First-principles data

We ran r2SCAN on cubic neodymium rhodium boride (NdRh₃B) in Pm3̄m and found that its atomic volume is 15.1 Å³/atom. Measurements on it find a volume of 14.92 Å³/atom (diffraction).

We ran r2SCAN on orthorhombic Ga₃AsS₃ in Pmn2₁ and found that its atomic volume is 22.4 Å³/atom.

We ran r2SCAN+rVV10 on orthorhombic Al₃AsSe₃ in Amm2 and found that its atomic volume is 24.1 Å³/atom.

We ran r2SCAN+rVV10 on Li2PdH4 in Cmce and found that its atomic volume is 9.0 Å³/atom.

We ran r2SCAN on rhombohedral nickel cadmium gallium sulfide (Ni₃CdGaS₂) in R3̄m and found that its atomic volume is 15.2 Å³/atom.

When Heusler SnTiPd₂ in Fm3̄m is calculated with r2SCAN, the atomic volume is 16.5 Å³/atom.

We ran r2SCAN on trigonal ScIO₆Se in P3 and found that its atomic volume is 15.5 Å³/atom.

We ran PBEsol on tetragonal sodium platinum boride (Na₂Pt₂B) in P4/mbm and found that its atomic volume is 15.9 Å³/atom.

When monoclinic AgICl₂ in C2/m is calculated with r2SCAN+D4, the atomic volume is 27.6 Å³/atom.

When hexagonal hafnium nickel silicide (Hf₆NiSi₂) in P6̄2m is calculated with r2SCAN, the atomic volume is 18.5 Å³/atom.

When tetragonal PdRh₄Mg₂B₂As in P4/mbm is calculated with r2SCAN, the atomic volume is 13.0 Å³/atom.

When rhombohedral lanthanum iridium sulfide (LaIrS₆) in R3̄ is calculated with PBEsol, the atomic volume is 19.0 Å³/atom.

When rhombohedral Pb₃Se₂Br₂ in R3̄m is calculated with optB86b-vdW, the atomic volume is 31.7 Å³/atom.

We ran r2SCAN+rVV10 on tetragonal copper gold iodide (CuAuI₂) in I4̄2d and found that its atomic volume is 29.6 Å³/atom.

We ran optB86b-vdW on Sn(NH2)Br in Immm and found that its atomic volume is 19.1 Å³/atom.

When hexagonal indium aluminum oxide (InAlO₃) in P6₃/mmc is calculated with r2SCAN+rVV10, the atomic volume is 10.8 Å³/atom.